Calculated properties

Within r2SCAN, C15 HfMo$_{2}$ (+1% uniaxial strain along [110]) is found to have a mass per unit volume of 11.42 g/cm^3, a mean nearest-neighbor separation of 2.814 Å, a d$_{min}$(Hf–first shell) of 3.115 Å, a maximum first-shell Hf–neighbour separation r$_{max}$ of 3.283 Å and an average lateral strain of -0.332 %. In experiments on unstrained HfMo2 (phase not stated), the density is 11.5 g/cm³ (approximate).

Within PBEsol, TlCl (thallium chloride) (Cmcm, orthorhombic) is found to have a mass per unit volume of 6.859 g/cm^3, a mean nearest-neighbor separation of 2.945 Å, a cell parameter a of 4.192 Å, a b lattice parameter of 11.88 Å, a unit-cell edge length c of 4.663 Å and a minimum distance from Tl to any other atom of 2.945 Å. Experimentally, TlCl (CsCl type (B2), Pm-3m) has a density of 7 g/cm³.

Within LDA, La$_{2}$GaBO$_{6}$ (Fm$\bar{3}$m, cubic) is found to have a mass per unit volume of 7.574 g/cm^3, a mean nearest-neighbor separation of 1.926 Å, a cell parameter a of 7.359 Å and a mean bond length between the B site and its 6 nearest neighbours of 1.729 Å.

Within PBEsol, zinc silicate-II is found to have a mass per unit volume of 4.648 g/cm^3, a mean nearest-neighbor separation of 1.737 Å, a cell parameter a of 7.034 Å, a unit-cell edge length c of 6.437 Å and a minimum distance from Zn to any other atom of 1.960 Å. When it is measured, a = 7.007, c = 6.464 Å (diffraction structure refinement). When Zn2SiO4 (willemite, R-3) is measured, the density is 4 g/cm³ (specific gravity).

TiNbVN$_{3}$ (P$\bar{6}$m2, hexagonal) (P-6m2 order with 14% unlike pairs) was studied in PBE, where its mass per unit volume equals 6.593 g/cm^3, its mean nearest-neighbor separation equals 2.134 Å, its cell parameter a equals 2.875 Å and its unit-cell edge length c equals 16.45 Å.

Within PBEsol, BiAlO$_{3}$ (R3m, rhombohedral) is found to have a mass per unit volume of 7.365 g/cm^3, a mean nearest-neighbor separation of 2.069 Å, a cell parameter a of 3.418 Å, a unit-cell edge length c of 37.97 Å and a mean distance between the Bi site and its first-shell neighbors of 2.306 Å. Experimentally, BiAlO3 (perovskite, R3c) has a density of 8.201 g/cm³ (from unit-cell volume).

AgSe (C2/c, monoclinic) was studied in LDA, where its mass per unit volume equals 7.722 g/cm^3, its mean nearest-neighbor separation equals 2.527 Å, its cell parameter a equals 6.429 Å, its b lattice parameter equals 4.105 Å, its unit-cell edge length c equals 6.415 Å and its cell angle beta (conventional cell) equals 108.4 degrees.

Within PBE, BaSrHfTiO$_{6}$ (F$\bar{4}$3m, cubic) (+2.4% biaxial strain in the (110) plane) is found to have a mass per unit volume of 6.494 g/cm^3, a mean nearest-neighbor separation of 2.146 Å, a d$_{min}$(O–first shell) of 1.918 Å, a maximum first-shell O–neighbour separation r$_{max}$ of 2.243 Å and an ε$_{zz}$ (z normal to the (110) plane) of -1.571 %.

Within PBEsol, SbAl2PAs2 (Cm) is found to have a mass per unit volume of 3.962 g/cm^3, a mean nearest-neighbor separation of 2.435 Å, a cell parameter a of 13.10 Å, a b lattice parameter of 3.948 Å, a unit-cell edge length c of 6.048 Å and a cell angle beta (conventional cell) of 107.2 degrees.

GeS$_{2}$ (germanium disulfide) (P4$_{2}$/mnm, tetragonal) was studied in PBE, where its mass per unit volume equals 3.631 g/cm^3, its mean nearest-neighbor separation equals 2.350 Å, its cell parameter a equals 6.008 Å, its unit-cell edge length c equals 3.465 Å and its mean bond length between the S site and its 3 nearest neighbours equals 2.454 Å. Experimentally, GeS2 (orthorhombic, Fdd2) has a density of 2.94 g/cm³ (single crystal).

MnCo (P-6m2) was studied in PBEsol, where its mass per unit volume equals 9.351 g/cm^3, its mean nearest-neighbor separation equals 2.410 Å, its cell parameter a equals 2.445 Å, its unit-cell edge length c equals 3.907 Å and its mean bond length between the Mn site and its 6 nearest neighbours equals 2.410 Å.

Zn$_{3}$InGaO$_{6}$ (R3m, rhombohedral) was studied in PBEsol, where its mass per unit volume equals 6.095 g/cm^3, its mean nearest-neighbor separation equals 1.975 Å, its cell parameter a equals 3.294 Å, its unit-cell edge length c equals 41.47 Å and its mean bond length between the Ga site and its 5 nearest neighbours equals 1.930 Å.